r2SCAN gives the Mn-Ga compound Mn$_{5}$Ga$_{6}$ [C2/m, No. 12] (non-spin-polarized) a density of 8.05 g/cm³, a cohesive energy of 2.73 eV/atom and a states at Fermi level of 0.929 per eV per atom.

r2SCAN+rVV10 gives the (011) surface plane of Rb$_{2}$HfS$_{3}$ (rubidium hafnium sulfide) [Pnma, No. 62] a surface energy of 0.37 J/m².

r2SCAN gives AuSnTe (gold tin telluride) [Pca2$_{1}$, No. 29] a width of the hyperbolic range of photon energy of 0.00 eV, a chroma C* of 3, a lightness L* of 80, a redness a* of 3, a yellowness b* of -1 and a least plasma energy over polarisations of 3.56 eV.

r2SCAN+rVV10 predicts that the (100) surface plane of In-Bi compound In$_{5}$Bi$_{3}$ [I4/mcm, No. 140] has a surface energy of 0.49 J/m².

r2SCAN predicts that the (001) surface plane of BiIn$_{2}$O$_{5}$ (bismuth indium oxide) [C2/c, No. 15] has a surface energy of 0.72 J/m².

r2SCAN+rVV10 predicts that andalusite (Al$_{2}$SiO$_{5}$) has a bulk modulus of 162 GPa. In experiments on it, the bulk modulus is 144.2 GPa (single crystal, single-crystal X-ray diffraction to 9.8 GPa).

r2SCAN+rVV10 gives Cs$_{6}$ScS$_{4}$ (cesium scandium sulfide) [P6$_{3}$mc, No. 186] a volume of 39.2 Å³ per atom.

DD-r2SCANH with spin-orbit coupling gives CaCd2O3 [Cmcm] a calculated band gap of 2.71 eV.

derived from first-order quasi-harmonic phonons in HSE06 (with r2SCAN's k-mesh correction) predicts that Mg$_{2}$CdO$_{3}$ (magnesium cadmium oxide) [Cmc2$_{1}$, No. 36] has a mismatch between 17 × 10⁻⁶/K and the mean linear thermal expansion at 300 K by HSE06 of 12.08 10⁻⁶/K.

r2SCAN+U gives InV3O8 [P1] a density of 4.41 g/cm³ and an energy above competing phases of 88 meV/atom.

r2SCAN+DMFT at 600 K with a fixed double counting, paramagnetic, from the conductivity under 0.5 eV gives the Fe-Co-Ga compound Fe$_{3}$Co$_{4}$Ga [P4/mmm, No. 123] a plasma energy of the conductivity under 0.5 eV by DMFT of 4.13 eV.

an optimally tuned hybrid (PBE-based, with a spin-orbit correction) gives PbNb$_{2}$O$_{6}$ (lead niobium oxide) [C2/c, No. 15] a calculated excess of the least direct gap over the band gap, by the optimally tuned hybrid of 0.02 eV.